DFT results

Gd4BiSbO4 (P4/mmm), 1/1 superlattice by MACE-MPA-0 (machine-learned potential) -> volume 20.8 Å³/atom
LaOH (F-43m) by MACE-MPA-0 (machine-learned potential) -> volume 14.9 Å³/atom
MgZnC (P4/nmm), 1/1 superlattice by PET-OMat-S (machine-learned potential) -> formation energy 0.44 eV/atom
SnPbSb2O4ICl (Amm2), 1/1 superlattice by LDA (remark: doubtful: it includes the strain energy of another functional's geometry) -> formation energy -1.28 eV/atom
B2 IrAl by PET-MAD-S 1.6 (machine-learned potential) -> volume 13.5 Å³/atom
palladium diselenide (PdSe2) (Pa-3) by r2SCAN -> calculated band gap 0.00 eV; vs experiment: PdSe2 (layered pentagonal, Pbca): band gap 0.5 eV (optical transmission and reflection)
Ag4Pb2Se3S3 (Cm), 2 + 2 superlattice by AM05 -> calculated band gap 0.00 eV
NaCuMnTeSe (P3m1), 3/3 superlattice by PBEsol -> largest spin moment on one atom 4.132 μB
Cs3Rb3TeSe5 (P31m), 1/1 superlattice by PET-OMat-S+D3(BJ) (machine-learned potential) -> formation energy -0.92 eV/atom
LiLuPdSi (F-43m) by LDA -> hole mass (harmonic mean over directions) 0.255 m_e
Ag4Si2TeSSe4 (Cm), 1/1 superlattice by LDA -> mean electron effective mass 0.13 m_e
In2AlGaN3As (P3m1), 2/2 superlattice by r2SCAN -> volume 15.9 Å³/atom
CrHfTaC3 (Imm2) by PBEsol -> net magnetic moment 0.32 μB/atom
RhLi2Ga (P21/m) by r2SCAN -> mean distance from Li to its 11 nearest neighbours 2.702 Å
HfZrAl3 (Cc), 2/2 superlattice by MACE-MPA-0 (machine-learned potential) -> volume 18.3 Å³/atom
Ta5V5Cu2 (Pmmm), 1/1 superlattice by r2SCAN -> volume 15.2 Å³/atom
1T-palladium ditelluride by HSE06+D3(BJ) -> density of states within about 0.4 eV of the Fermi level 0.401 states/eV per atom, shear modulus (Hill average) 25.81 GPa, Young's modulus (Hill average) 70.06 GPa, elastic constant C11 144.2 GPa, elastic constant C12 66.43 GPa, elastic constant C13 59.10 GPa
Hf2GaB (R3m) by LDA (remark: doubtful: it includes the strain energy of another functional's geometry) -> formation energy -0.40 eV/atom
YIrAs (I41md) by SCAN -> density of states within about 0.4 eV of the Fermi level 0.484 states/eV per atom
BeHgSiGeAs4 (I-4), 3/3 superlattice by HSE06 -> density 5.810 g/cm³, mean distance to the nearest neighbour 2.358 Å, lattice constant a 5.616 Å, lattice constant c 33.16 Å, mean distance from Si to its 4 nearest neighbours 2.370 Å, mean distance from Ge to its 4 nearest neighbours 2.447 Å
VMoMnGe (F-43m) by PET-OMat-S (machine-learned potential) (remark: not the ground state) -> formation energy -0.09 eV/atom
YBiO3 (P3m1), 1/1 superlattice by PBEsol -> calculated band gap 2.33 eV; vs experiment: YBiO3 (defective fluorite-type cubic, Fm-3m): smallest direct gap 3.6 eV (film, spectroscopic ellipsometry and optical transmission)
PbAt2, sheet, two layers, turned 180°, At over At by r²SCAN+rVV10 -> ionization energy 5.94 eV
antimony (Sb) (I41/amd) by HSE06 -> density of states within about 0.4 eV of the Fermi level 0.502 states/eV per atom
yttrium tantalate (YTaO4) (Cmc21) by PBEsol -> formation energy -3.28 eV/atom; vs experiment: YTaO4 (M' monoclinic, P2/c): formation enthalpy -2067 kJ/mol (powder, 298 K, oxide melt solution calorimetry with literature oxide enthalpies)
TiCoCu (Cmcm) by vdW-DF2 (remark: doubtful: it includes the strain energy of another functional's geometry) -> formation energy -0.23 eV/atom
AlGaS2Te (Imm2), 1/1 superlattice by HSE06 -> onset of strong absorption (10 per μm) 3.605 eV, reflectance at 589 nm 18.04 %, refractive index at 589 nm 2.477, extinction coefficient at 589 nm 0.000, refractive index at 193 nm 2.603, extinction coefficient at 193 nm 1.834
CrFeSi2 (Fm-3m) by MS-PBEl -> density of states within about 0.4 eV of the Fermi level 0.818 states/eV per atom, spin polarisation near the Fermi level -73.05 %, largest spin moment on one atom 1.292 μB
lead(IV) sulfide (PbS2) (Pnnm) by MACE-MPA-0 (machine-learned potential) -> volume 28.5 Å³/atom
Sc2ZnS (Cmcm) by r2SCAN -> lattice constant a 3.714 Å, lattice constant b 20.91 Å, lattice constant c 3.822 Å, density 4.192 g/cm³, mean distance to the nearest neighbour 2.549 Å, mean distance from S to its 6 nearest neighbours 2.634 Å
ZrTiTe4 (P2/m) by r²SCAN+D3(BJ) -> mean distance from Zr to its 6 nearest neighbours 2.879 Å
tetragonal zirconia by RS-DDH -> calculated band gap 5.89 eV; vs experiment: band gap 5.8 eV (tetragonal)